We ran r2SCAN on HfTi3CN (space group Amm2) and found that its average volume per atom is 13 Å^3/atom.
We ran r2SCAN on Ag₃Al₂GaSe₆ (space group P31m) and found that its average volume per atom is 22 Å^3/atom.
When CsAgCl₂ (space group P4/nmm) is calculated with MACE-MPA-0 (machine-learned potential), the average volume per atom is 34 Å^3/atom. Experiment gives CsAgCl2 (Cmcm) a volume of 29.84 Å³/atom (diffraction).
We ran LDA on AlSe₂ (space group P1̄) and found that its average volume per atom is 25 Å^3/atom.
When CdI2-type hafnium disulphide (+1% uniaxial strain along [1-100]) is calculated with r2SCAN+D3(BJ), the average volume per atom is 22 Å^3/atom.
We ran MACE-MPA-0 (machine-learned potential) on SrH₄O₂Br₂ (space group C2/m) (remark: doubtful: it relaxed to a cell whose proportions differ from the given one's by over 8%) and found that its average volume per atom is 21 Å^3/atom.
When LiInTe2 (space group P-3m1) (+1.5% uniaxial strain along [11-20]) is calculated with LDA, the average volume per atom is 25 Å^3/atom.
We ran PBEsol on MnGaO₃ (space group P6₃/mmc) and found that its average volume per atom is 10 Å^3/atom.
When SrCuO₆I (space group P312) is calculated with PBEsol, the average volume per atom is 14 Å^3/atom.
When orthorhombic BaSi2 (space group Pnma) (-2% uniaxial strain along [010]) is calculated with CHGNet 0.3.0 (machine-learned potential), the average volume per atom is 30 Å^3/atom. In experiments on unstrained BaSi2 (Pnma), the volume is 29.03 Å³/atom (diffraction).
When Sr2ZnAsSb (space group P21/m) is calculated with PBEsol, the average volume per atom is 30 Å^3/atom.
We ran GFN1-xTB (tight binding) on In₃Ga₂P₄Sb (space group R3m) and found that its average volume per atom is 26 Å^3/atom.
When LaB₂C₂ (space group P4/mbm) is calculated with PBEsol, the average volume per atom is 11 Å^3/atom. Experimentally, LaB2C2 (P4/mbm) has a volume of 11.55 Å³/atom (diffraction).
We ran PBEsol on rock-salt magnesium selenide (space group Fm3̄m) and found that its average volume per atom is 20 Å^3/atom.
When AgCuZn₂ (space group Pmm2) is calculated with BEEF-vdW, the average volume per atom is 15 Å^3/atom.
When Ca₃Al₃Si₂NbO₁₄ (space group P321) is calculated with PBEsol, the average volume per atom is 12 Å^3/atom.